| compound | symmetry | case | expt. | theory | remark | calculated band gap [eV] |
|---|---|---|---|---|---|---|
| Ti4VGe3 | I4/mcm | (101) surface, 6.6 Å film | - | r²SCAN | - | 0.00 |
| trigonal ScAl₅N₆ | P31m, trigonal | - | - | GW (G0W0 from r²SCAN) | - | 5.58 |
| trigonal CoPt₂Ni₃ | P3̄m1, trigonal | (101̄0) face, 4.6 Å film | - | PBEsol+DMFT | - | 0.00 |
| LiInS2 | Pna21 | - | band gap 3.72 eV (orthorhombic wurtzite-type (beta-NaFeO2 type), single crystal, 80 K, optical absorption edge) | HISS | - | 3.83 |
| rhombohedral TiW₃ | R3̄m, rhombohedral | (0001) face, 4.6 Å film | - | WC | - | 0.00 |
| monoclinic Na₄GaI₅ | C2/m, monoclinic | (010) face, 9.1 Å film | - | GGA-PBEsol | - | 2.91 |
| trigonal NiPt | P3m1, trigonal | - | Pt0.5Ni0.5 (alloy, disordered fcc, Fm-3m): band gap 0 eV (a metal, no gap) | GGA-PBEsol | - | 0.00 |
| monoclinic MgZn₂O₃ | Cc, monoclinic | (010) face, 14.5 Å film | MgZn2O3 (alloy, P63mc): band gap 3.99 eV (film, optical transmission) | GGA-PBEsol | - | 1.61 |
| monoclinic Hf₂ZrTiS₈ | Pm, monoclinic | - | - | TASK | doubtful: the result may owe much to the strain of another method's geometry | 1.24 |
| TiPt | - | film, in (110) orientation,, about 8 Å thick | - | r²SCAN | - | 0.00 |
| monoclinic Sr₂LaTaO₆ | C2/m, monoclinic | - | - | SCAN | - | 4.12 |
| tetragonal TaTiAl₂ | P4/mmm, tetragonal | - | - | BEEF-vdW | - | 0.00 |
| Y2PdAs2 | P63mc | (10-10) surface, 14.7 Å film | - | v2-sregTM | - | 0.00 |
| orthorhombic ZrInSn | Cmcm, orthorhombic | (001) face, 4.2 Å film | - | HSEsol | - | 0.00 |
| ReFeP | - | film, in (010) orientation,, about 8 Å thick, with Cr for the outermost Fe | - | HSE | - | 0.00 |
| monoclinic Sn₃GeSi₂ | Cm, monoclinic | (010) face, 6.4 Å film, hydrogen-capped | - | HSE | - | 1.87 |